Computed values

r2SCAN run on cubic spinel cadmium indate finished: mean atomic volume = 13.9 A^3/atom; vs measured: volume = 13.75 Å³/atom (diffraction)
MACE-MPA-0 (machine-learned potential) run on Y2FeAl4Ga2 (space group I4/mmm, tetragonal) finished: mean atomic volume = 18.2 A^3/atom
PET-OMat-S (machine-learned potential) run on Ti3Co4Ag (space group C2/m) finished: mean atomic volume = 13.2 A^3/atom
PBEsol run on Ba4HfSn2RuO12 (space group R-3m, rhombohedral) finished: mean atomic volume = 14.6 A^3/atom
MS2 run on wurtzite beryllium selenide finished: mean atomic volume = 17.0 A^3/atom
PBEsol run on Co3Ni (space group Pmmn, orthorhombic) finished: mean atomic volume = 10.4 A^3/atom
r2SCAN run on La4Pt3Pb (space group Pmm2, orthorhombic) finished: mean atomic volume = 27.4 A^3/atom
PET-OMAD-S (machine-learned potential) run on La4Ag3AuSi4 (space group Imm2, orthorhombic) finished: mean atomic volume = 22.4 A^3/atom
rVV10 run on Ge4Sb2Te5Se (space group Pm) finished: mean atomic volume = 30.9 A^3/atom
HSE06 run on Al2SeSTe (space group Cc, monoclinic) finished: mean atomic volume = 27.2 A^3/atom
EAM (force field) run on TaCo2Ni (space group I-4m2) finished: mean atomic volume = 12.2 A^3/atom
EAM (force field) run on Pt3PdNi4 (space group P4mm) finished: mean atomic volume = 12.7 A^3/atom
PBEsol run on ordered Ge0.375Sn0.125Si0.5 (space group Cm, monoclinic) finished: mean atomic volume = 22.5 A^3/atom
PET-OMat-S (machine-learned potential) run on Sn2PbSi3C4Ge2 (space group P1, triclinic) finished: mean atomic volume = 17.2 A^3/atom
PET-OMAD-S+D3(BJ) (machine-learned potential) run on NbV3O10 (space group Pm, monoclinic) finished: mean atomic volume = 11.2 A^3/atom
r2SCAN run on VAgAl2 (space group P4/mmm, tetragonal) finished: mean atomic volume = 15.1 A^3/atom